Calculated properties

When tetragonal TiSrO<sub>3</sub> (uniaxially strained by +1% along [100]) is calculated with GGA-PBEsol, the strain-induced change in total energy is 0.950 meV per atom and the uniaxial stress (tension positive) is 2.655 GPa.

We ran WC on Cu<sub>3</sub>Au<sub>2</sub> (space group I4/mmm, tetragonal) and found that its mean density of states in a window of roughly ±0.2 eV centred on E<sub>F</sub> is 0.297 states/eV per atom.

We ran r²SCAN on In2NP (space group P3m1) and found that its average volume per atom is 20.3 Å3/atom.

As measured, unstrained ZrB2 (P6/mmm) has a volume of 10.18 Å³/atom (diffraction). When AlB2-type ZrB<sub>2</sub> (space group P6/mmm, hexagonal) (biaxial ε<sub>∥</sub> = -0.5%, (10-10) plane) is calculated with DFT-LDA, the average volume per atom is 9.8 Å3/atom.